First-principles data

According to MACE-MPA-0 (machine-learned potential), CoF2 in P42/mnm (on the lattice of MnF2) has a lowest optical phonon at the zone centre (negative if imaginary) of 124.6 cm⁻¹.
At the WC level, NbZrHfN3 in Imm2 (+2.25% isotropic strain within the (100) plane) shows a calculated band gap of 0.0 eV.
At the LDA level, Th2Zn in I4/mcm shows a density of states within about 0.2 eV of the Fermi level of 1.179 states/eV per atom.
According to PET-OMat-S (machine-learned potential), Na6CTe in P-6m2 has a lowest optical phonon at the zone centre (negative if imaginary) of -84.77 cm⁻¹.
At the PBEsol level, L10 iron palladium (P = 5 GPa) shows a lowest optical phonon at the zone centre (negative if imaginary) of 183.9 cm⁻¹.
According to optB88-vdW, InAuBaAs2 in P3m1 has a bulk modulus of 46 GPa.
At the r2SCAN level, Ti2WZrC4 in R-3m shows a density of states within about 0.2 eV of the Fermi level of 0.244 states/eV per atom.
At the HSE06 level, ZrZnCu2S4 in I-4 shows a calculated band gap of 2.2 eV.
According to r2SCAN, TlZn3PAs2 in P-6m2 (-0.5% isotropic strain within the (0001) plane) has a strain normal to the (0001) plane of 0.285 %.
At the r2SCAN level, rock-salt potassium chloride in Fm-3m shows a volume of 31 Å³/atom. When KCl (Fm-3m) is measured, the volume is 30.94 Å³/atom (diffraction).
According to rev-vdW-DF2, CdCl2-type nickel chloride (-1% isotropic strain within the (0001) plane) (remark: without LO-TO splitting) has a highest zone-center phonon of 263 cm-1.
According to PBEsol, B1 silver chloride has an electron effective mass of 0.25 m_e. Measurements on it find an electron mass of 0.43 m_e.
At the PBE level, NiAgPCl in R3m (remark: doubtful: the average over energy may be far from the value at the Fermi level itself, and can even change the other way) shows a density of states within about 0.2 eV of the Fermi level of 0.623 states/eV per atom.
At the r2SCAN level, NiWSi in Amm2 shows a density of states within about 0.4 eV of the Fermi level of 0.575 states/eV per atom.
At the RPBE level, InPS4 in I-4 (ε_[100] = +3%, uniaxial) (remark: doubtful) shows an electron effective mass of 0.48 m_e.
According to MACE-MPA-0 (machine-learned potential), GeSnO4 in P321 has a formation energy of -1.6 eV/atom.
At the LDA level, PtTiSi2 in Pmmm shows a density of states within about 0.4 eV of the Fermi level of 0.563 states/eV per atom.
According to PBE, TiSiO4 in Cmmm (+0.5% biaxial strain in the (001) plane) has a hole mass (harmonic mean over directions) of 2.015 m_e, an energy relative to the unstrained cell of 0.578 meV/atom and a mean in-plane stress, positive in tension of 1.964 GPa.
At the mBJ level, BiAlO3 in I4/mcm shows a calculated smallest direct gap of 2.728 eV.
According to PBEsol, a two-dimensional crystal of molybdenum ditelluride (MoTe2) (in-plane uniaxial ε = +1.6%, ⊥ shortest lattice translation, other dimensions kept constant) has an electron effective mass of 0.53 m_e.
According to r2SCAN, Al3B3N5P in Amm2 has a volume of 11 Å³/atom.
According to PBE, PdNiCuAg in Cm has a magnetic moment of 0.1 μB/atom.
According to PBEsol, SnGeSi6O16 in C2 ((010) biaxial strain, ε_∥ = +2%, ε_⊥ = 0) has a mean distance to the nearest neighbour of 1.651 Å, a shortest distance from O to its first shell of neighbours of 1.628 Å and a longest distance from O to its first shell of neighbours of 1.768 Å.
At the GW (G0W0@PBE) level, 2H-AgInO2 in P63/mmc shows a calculated smallest direct gap of 2.219 eV. Experiment gives AgInO2 (3-layer polytype, R-3m) a smallest direct gap of 3.0 eV (powder, diffuse reflectance).